Calculated properties

GGA-PBEsol run on trigonal ordered GaP₀.₅As₀.₅ (space group P3m1, No. 156), +1.6% biaxial strain parallel to (0001) finished: cell parameter a = 3.971 angstrom, lattice constant c = 6.408 angstrom, ρ_calc = 4.654 g/cc, avg. NN distance r_NN = 2.397 angstrom, minimum first-shell coordination distance d_min of Ga = 2.368 angstrom, longest Ga–X distance (X = first-shell neighbor) = 2.459 angstrom
GGA-PBEsol run on orthorhombic ordered In₀.₇₅Al₀.₂₅Sb (space group Pmm2, No. 25), (100)-plane biaxial strain: +1.5%, cell clamped out of plane finished: theoretical band gap = 0.00 eV
PET-OMat-S (machine-learned potential) run on cubic HfTa₃C₄ (space group Pm-3m, No. 221), with the lattice vectors of Ta₃NbC₄ finished: G_H = 193.4 GPa, Young's modulus (Voigt–Reuss–Hill average) = 482.0 GPa, elastic modulus C11 = 681.0 GPa, elastic modulus C12 = 134.8 GPa, elastic modulus C44 = 153.0 GPa, Poisson's ratio ν_H in the Hill approximation = 0.246
GW (G0W0@PBE) run on cubic TiGe (space group F-43m, No. 216) finished: theoretical band gap = 0.41 eV
MACE-MPA-0 (machine-learned potential) run on ZrGeO4 (space group I-4m2) (remark: without LO-TO splitting) finished: highest phonon wavenumber at q = 0 (without LO–TO splitting) = 678 1/cm [measured: ZrGeO4 (I41/a): highest zone-centre phonon 802 cm⁻¹ (powder, Raman spectroscopy)]
r²SCAN run on IrPtNi6Si8 (space group Pm) finished: mean density of states in a window of roughly ±0.4 eV centred on E_F = 0.260 states/eV per atom
PW91 run on SnPbSi6 (space group R3m) (remark: doubtful) finished: G_H = 39.41 GPa, Young's modulus (Voigt–Reuss–Hill average) = 98.30 GPa, elastic modulus C11 = 126.3 GPa, elastic modulus C12 = 40.82 GPa, elastic modulus C13 = 30.90 GPa, elastic modulus C33 = 125.8 GPa
rev-vdW-DF2 run on trigonal HfSSe (space group P3m1, No. 156) finished: ρ_calc = 6.850 g/cc, avg. NN distance r_NN = 2.586 angstrom, cell parameter a = 3.673 angstrom, lattice constant c = 6.007 angstrom, mean bond length between the Hf site and its 6 nearest neighbours = 2.608 angstrom
SevenNet-0 (machine-learned potential) run on HfVO4 (space group Pc), +0.75% biaxial strain in the (010) plane finished: average volume per atom = 11.1 Å^3/atom
GGA-PBEsol run on tetragonal RuIrSi₄ (space group P4/mmm, No. 123) finished: ρ_calc = 7.464 g/cc, avg. NN distance r_NN = 2.439 angstrom, cell parameter a = 3.978 angstrom, lattice constant c = 5.701 angstrom, mean bond length between the Ir site and its 8 nearest neighbours = 2.460 angstrom
PBE+D3 run on rhombohedral gallium sesquitelluride (space group R-3m, No. 166) finished: mean density of states in a window of roughly ±0.2 eV centred on E_F = 0.322 states/eV per atom
vdW-DF2 run on orthorhombic Au₄In₇Sb (space group Amm2, No. 38), +3% strain along the [010] axis, no transverse cell relaxation finished: theoretical band gap = 0.00 eV
PET-OMAD-S (machine-learned potential) run on tetragonal ordered Ga₀.₇₅Al₀.₂₅P (space group P-4m2, No. 115) finished: softest optical mode frequency at q = 0 (negative if unstable) = 81.67 1/cm
PBE+D3(BJ) run on Sr2CuO2I2 (space group I4/mmm), -2.4% uniaxial strain along [110], other dimensions held finished: avg. NN distance r_NN = 2.535 angstrom, minimum first-shell coordination distance d_min of I = 3.282 angstrom, longest I–X distance (X = first-shell neighbor) = 3.409 angstrom
HSE06@PBE run on Mg3ZnTe4 (space group Cmmm), -1.5% uniaxial strain along [001] finished: theoretical band gap = 0.61 eV
WC run on ordered W₀.₅Mo₀.₅S₁.₅Te₀.₅, isolated sheet (remark: doubtful) finished: E_vac − E_VBM = 5.88 eV
GGA-PBEsol run on NiAs-type chromium monoantimonide finished: average volume per atom = 19.4 Å^3/atom [measured: volume 19.88 Å³/atom (diffraction)]
GLLB-SC run on Mg3ZnS3Se (space group Pmm2), -1% biaxial strain in the (001) plane finished: theoretical band gap = 4.78 eV
PET-OMat-S (machine-learned potential) run on cubic InWO₃ (space group Pm-3m, No. 221), uniaxial strain ∥ [001]: +1.5% (remark: without LO-TO splitting) finished: highest phonon wavenumber at q = 0 (without LO–TO splitting) = 505 1/cm
PBE0@PBE run on tetragonal Mg₂ZnO₃ (space group I4/mmm, No. 139), +1.6% strain along the [100] axis, no transverse cell relaxation finished: theoretical smallest valence-to-conduction band gap at the same k-point = 5.580 eV
DFT-LDA run on GeSb2S4, sheet, -1% biaxial strain in its plane (remark: doubtful) finished: E_vac − E_VBM = 6.14 eV
GGA-PBEsol run on monoclinic Hf₆CN₃ (space group Pm, No. 6), +1.5% biaxial strain parallel to (100) finished: mean density of states in a window of roughly ±0.2 eV centred on E_F = 0.524 states/eV per atom, strain energy = 9.240 meV atom⁻¹, half-trace of the in-plane stress tensor (compression negative) = 7.059 GPa
PBE+D4 run on ordered InSe₀.₅S₀.₅, isolated sheet, in-plane ε_xx = ε_yy = +1.5% (remark: doubtful) finished: electron affinity χ = 4.51 eV
GGA-PBE run on Ti3C2Ge (space group P63/mmc) finished: average volume per atom = 12.4 Å^3/atom